First-principles data

With LDA, we obtain for MoSSe (Pnma, orthorhombic) a volume per atom of 16.6 Å3/atom.
With MACE-MPA-0 (machine-learned potential), we obtain for ZnPb3Se3Te (R3m, rhombohedral) a volume per atom of 29.5 Å3/atom.
With HISS, we obtain for CoN (F-43m) (at 9 GPa) a volume per atom of 8.8 Å3/atom.
Calculations on CoFe7 (R-3m, rhombohedral) with HSE06 yield a volume per atom of 12.2 Å3/atom.
Calculations on Pb4CoCuAg2N2 (I4/mmm) with HSE06 yield a volume per atom of 20.4 Å3/atom.
With WC, we obtain for AgPtMg2 (P4/mmm, tetragonal) a volume per atom of 16.6 Å3/atom.
Calculations on ordered Sc0.5Al0.5N (R-3m, rhombohedral) (uniaxial [11-20] strain of -0.8%) with WC yield a volume per atom of 9.8 Å3/atom.
Experiment gives unstrained MnNi (Pm-3m) a volume of 13.23 Å³/atom (diffraction). With r2SCAN, we obtain for B2 MnNi (uniaxial [111] strain of +4.5%) a volume per atom of 12.8 Å3/atom.
Calculations on Au5Nb (Cmmm, orthorhombic) with HSE06 yield a volume per atom of 17.6 Å3/atom.
With PET-OMat-S (machine-learned potential), we obtain for MgZn3Ge4As8 (P1) a volume per atom of 24.1 Å3/atom.
Experiment gives PtS2 (P-3m1) a volume of 18.26 Å³/atom (diffraction). Calculations on PtS2 (Fd-3m, cubic) with GFN1-xTB (tight binding) yield a volume per atom of 20.6 Å3/atom.
With MACE-MPA-0 (machine-learned potential), we obtain for InYCO (R-3m, rhombohedral) a volume per atom of 16.3 Å3/atom.
Calculations on CdNiRhSc (F-43m, cubic) with PBEsol yield a volume per atom of 15.4 Å3/atom.
In the lab, GeS (Pnma) shows a volume of 20.48 Å³/atom (diffraction). With r2SCAN, we obtain for cubic GeS (Fm-3m, cubic) a volume per atom of 19.6 Å3/atom.
Calculations on ordered Sn1.5GeSi0.5N4 (R3m, rhombohedral) (at p = 3 GPa) with PET-OMat-S (machine-learned potential) yield a volume per atom of 11.4 Å3/atom.
Calculations on BaSI (Immm, orthorhombic) with PET-MAD-S 1.6 (machine-learned potential) yield a volume per atom of 40.0 Å3/atom.